Computed values

Compound & Symmetry & Case & expt. & Method & Remark & Highest phonon wavenumber at q = 0 (without LO–TO splitting) [cm⁻¹] \\
\hline
MgSbSe2I & C2/m & - & - & GGA-PBEsol & without LO-TO splitting & 273 \\
beta-MoB & - & -0.5% isotropic strain within the (010) plane & - & GGA-PBEsol & without LO-TO splitting & 718 \\
NaICl$_6$ & R$\bar{3}$, no. 148 & - & - & r²SCAN & without LO-TO splitting & 284 \\
LaCo$_2$B$_2$ & I4/mmm, no. 139 & -2% isotropic strain within the (001) plane & - & r²SCAN & without LO-TO splitting & 630 \\
Ta8AlGaGe2 & P422 & -2.4% biaxial strain in the (001) plane & - & PET-OMAD-S (machine-learned potential) & without LO-TO splitting & 411 \\
MgLa$_3$Y$_2$ & P4/mmm, no. 123 & under uniaxial strain of -0.75% in the [110] direction & - & MACE-MPA-0 (machine-learned potential) & without LO-TO splitting & 185 \\
LaPd2Sn & R-3m & - & - & PET-OMat-S (machine-learned potential) & without LO-TO splitting & 167 \\
KCuCl2 & R-3m & - & - & r²SCAN & without LO-TO splitting & 410 \\
InGa$_2$N$_2$As & P3m1, no. 156 & +1.2% isotropic strain within the (10$\bar{1}$0) plane & - & GGA-PBEsol & without LO-TO splitting & 611 \\
GaAlB$_2$N$_4$ & R3m, no. 160 & - & - & MACE-MPA-0 (machine-learned potential) & without LO-TO splitting & 1097 \\
cinnabar-type HgTe & - & - & HgTe (zinc blende, F-43m): highest zone-centre phonon = 116 cm⁻¹ (film, 1.5 K, resonant Raman scattering) & r²SCAN & without LO-TO splitting & 177 \\
B2 TiRu & Pm$\bar{3}$m, no. 221 & under uniaxial strain of -4.5% in the [111] direction & - & DFT-LDA & without LO-TO splitting & 272 \\
AgCdInS3 & Cm & - & - & GGA-PBEsol & without LO-TO splitting & 329 \\
MgCoGe & P4/nmm & +1.5% biaxial strain in the (001) plane, other dimensions held & - & HSE & without LO-TO splitting & 292 \\
PtTe & P63/mmc & - & PtTe (R-3m): highest zone-centre phonon = 185.1 cm⁻¹ (film, Raman) & CHGNet 0.3.0 (machine-learned potential) & without LO-TO splitting & 93 \\
RhPb$_2$ & I4/mcm, no. 140 & constrained to the RhSn$_2$ lattice & - & HSE & without LO-TO splitting & 237 \\
CdCo$_3$Al$_2$ & P4/mmm, no. 123 & - & - & PET-OMat-S (machine-learned potential) & without LO-TO splitting & 371 \\
MgHg$_4$STe$_4$ & Imm2, no. 44 & - & - & r²SCAN & without LO-TO splitting & 306 \\
ZrSiCSn & P3m1, no. 156 & - & - & HISS & without LO-TO splitting & 895 \\
Cd5SSeTe3 & R3m & - & - & GGA-PBEsol & without LO-TO splitting & 268 \\
Ga4BAs5 & R3m & -1% uniaxial strain along [11-20] & - & r²SCAN & without LO-TO splitting & 637 \\
Ba3Au2Zn2As4 & P-3m1 & +3% uniaxial strain along [1-100], other dimensions held & - & GGA-PBEsol & without LO-TO splitting & 195 \\
Pt$_3$Rh & Pm$\bar{3}$m, no. 221 & - & - & r²SCAN & without LO-TO splitting & 203 \\
Sr$_2$Cu$_2$InSi & P4mm, no. 99 & - & - & PET-OMat-S (machine-learned potential) & without LO-TO splitting & 254 \\
RbTlSe & R3m, no. 160 & constrained to the RbTlS lattice & - & r2SCAN+D3(BJ)-ATM & without LO-TO splitting & 155 \\
In$_3$N$_2$P & P3m1, no. 156 & under uniaxial strain of +2% in the [11$\bar{2}$0] direction & - & GGA-PBEsol & without LO-TO splitting & 529 \\
RbScCdBr$_6$ & P312, no. 149 & - & - & GGA-PBEsol & without LO-TO splitting & 252 \\
WNi4 & I4/m & -1% uniaxial strain along [100] & - & r²SCAN & without LO-TO splitting & 272 \\
Ba$_3$B$_2$Ti$_3$O$_{12}$ & P$\bar{6}$2m, no. 189 & - & - & GGA-PBEsol & without LO-TO splitting & 1320 \\
ScBr$_3$ & Pm$\bar{3}$m, no. 221 & - & - & r²SCAN & without LO-TO splitting & 167 \\
Pd$_9$Al$_2$Cd & P$\bar{3}$m1, no. 164 & constrained to the Pd$_9$CdIn$_2$ lattice & - & SevenNet-0 (machine-learned potential) & without LO-TO splitting & 173 \\
hcp Cd & P6$_3$/mmc, no. 194 & under uniaxial strain of -1.5% in the [11$\bar{2}$0] direction & - & MACE-MPA-0 (machine-learned potential) & without LO-TO splitting & 84 \\